Simulation summary

Q: What does PET-OMAD-S (machine-learned potential) give for Sc2GaAl2N5 (R3m)?
A: The bulk modulus B_0 is 222 GPa.

Task: estimate the PBEsol result for bcc Ta (ε_[111] = -1.2%, uniaxial).
Answer: basal-plane ρ_e-ph at 300 K 12.64 uOhm cm, phonon-limited electrical resistivity ρ_c at 300 K 12.53 uOhm cm, EPC constant λ 0.958 and electron mean free path (EMFP) at 300 K 3.633 nm
Experimentally, unstrained Ta (Im-3m) has an electron–phonon coupling constant of 0.78 (inversion of superconducting tunnelling spectra). Experimentally, unstrained Ta (bcc, Im-3m) has a resistivity of 13.1 μΩ cm (300 K). Experimentally, unstrained Ta (body-centered cubic, Im-3m) has a resistivity of 13.5 μΩ cm (293 K).

Task: estimate the TM result for Ti3Ru3BP2 (P-62m) (remark: doubtful: it includes the strain energy of another functional's geometry).
Answer: formation energy -1.0 eV/atom

Q: What does HISS+SOC give for BaY (P63/mmc)?
A: The calculated VBM–CBM gap is 0.0 eV.

Task: estimate the r2SCAN result for ordered LiMg0.5Hg0.5N (R3m).
Answer: ρ_calc 6.315 g cm⁻³, mean NN distance 2.166 angstrom, lattice constant a 3.573 angstrom, lattice constant c 19.03 angstrom and ⟨d_NN⟩ (Hg site, 10-fold coordination) 2.529 angstrom

Task: estimate the HSE06 result for TiMnAl2 (P4/mmm).
Answer: highest spin moment of any atom 3.874 μ_B

Q: What does r2SCAN+SOC give for Pt3Pd2Cu (P-3m1)?
A: The formation energy is -0.1 eV/atom.

Q: What does PBEsol give for Nb2MoRu4Cu (P4/mmm)?
A: The volume per atom is 14 Å³/atom.

Task: estimate the PET-OMat-S (machine-learned potential) result for Ag2CdSiS4 (I-42m) (remark: without LO-TO splitting).
Answer: highest-frequency Γ mode without LO–TO splitting 481 cm-1

Task: estimate the AM05 result for MnCrB2 (Amm2).
Answer: net magnetic moment μ 0.5 Bohr magnetons per atom

Task: estimate the r2SCAN result for HfVTi2S8 (P3m1) (using the HfZrTi2S8 cell parameters).
Answer: net magnetic moment μ 0.1 Bohr magnetons per atom

Q: What does vdW-DF-cx give for HfScPdAu3 (Imm2) (remark: doubtful: it includes the strain energy of another functional's geometry)?
A: The alloy formation enthalpy from the P4mm parent compounds Sc2PdAu3 and Hf2PdAu3 is -18.75 meV per atom.